bcc indium metal / r2SCAN meta-GGA / volume 26.7 Å3/atom [lab value: In (I4/mmm): volume = 26.02 Å³/atom (diffraction)]
Sr₂ZrPt₃Sb₄ (strontium zirconium platinum antimonide) [P4̄m2], +2.4% biaxial strain parallel to (001) / r2SCAN meta-GGA / volume 24.8 Å3/atom
intermetallic Ru₃CoAgAl₄ [Fmm2], +2.4% biaxial strain parallel to (001) / r2SCAN meta-GGA / volume 14.1 Å3/atom
Nb₃AlN₂ (niobium aluminum nitride) [P6₃/mmc] / HSE06 hybrid DFT / volume 12.9 Å3/atom
ZrNbW₄Cr₂N₄ [I4mm] / r2SCAN meta-GGA / volume 11.8 Å3/atom
Ag₂CdSiS₂Se₂ [C2], +1.6% biaxial strain parallel to (001) / DFT (PBEsol) / volume 23.4 Å3/atom
ordered InP₀.₄As₀.₆ [I4̄m2], -0.8% biaxial strain parallel to (110) / r2SCAN meta-GGA / volume 27.2 Å3/atom
CoNi2Si4 [R-3m] / r2SCAN meta-GGA / volume 12.7 Å3/atom
intermetallic NbPt [Pm3̄m] / WC / volume 16.6 Å3/atom
intermetallic BaAg₂ [Cmmm] / PET-MAD-S 1.6 (machine-learned potential) / volume 29.4 Å3/atom [lab value: BaAg2 (Imma): volume = 27.99 Å³/atom (293 K, diffraction)]
ZnInSbTe [R3m] / r2SCAN meta-GGA / volume 32.1 Å3/atom
A15 Mo₃Sn [Pm3̄n] / DFT (PBEsol) / volume 16.2 Å3/atom
Cs₃Cl₂Br [P6̄m2] / DFT-LDA / volume 40.0 Å3/atom
Mo2S3 [P21/m], +1% uniaxial strain along [010] / r2SCAN meta-GGA / volume 16.8 Å3/atom [lab value: unstrained Mo2S3 (P21/m): volume = 16.48 Å³/atom (diffraction)]
SrSc₂S₃O [Cmc2₁], +0.75% biaxial strain parallel to (001) / HSE06 hybrid DFT / volume 19.8 Å3/atom
intermetallic Fe₅Co₂Ni [I4/mmm] / SevenNet-0 (machine-learned potential) / volume 11.2 Å3/atom
tetrafluoromethane (CF₄) [Cmc2₁] / r²SCAN+D3(BJ) / volume 12.2 Å3/atom [lab value: CF4 (C2/c): volume = 13.32 Å³/atom (diffraction)]
KTaO3 [Pm-3m] / HSE06 hybrid DFT / volume 12.7 Å3/atom [lab value: volume = 12.69 Å³/atom (298 K, diffraction)]
MnFe11Ir4 [Pm-3m], -0.8% biaxial strain in the (001) plane / DFT (PBEsol) / volume 12.1 Å3/atom
intermetallic Ru₂RhAl₄ [R3̄m] / N12 (remark: doubtful: the cell isn't fully relaxed) / volume 14.4 Å3/atom
Ge₆Se₅Te [C2/m], at 4 GPa / BLYP / volume 24.5 Å3/atom
NbSI2 [C2] / HSE06+D3 / volume 31.8 Å3/atom
C₁₀H₁₀Cl₂HgN₆O₂ [P1̄], at 0.5 GPa / optPBE-vdW / volume 11.1 Å3/atom [lab value: C10H10Cl2HgN6O2 (P-1) at ambient pressure: volume = 11.54 Å³/atom (298 K, diffraction)]
RhCo4Ga5 [P4/mmm], +0.5% uniaxial strain along [001] / DFT (PBEsol) / volume 11.9 Å3/atom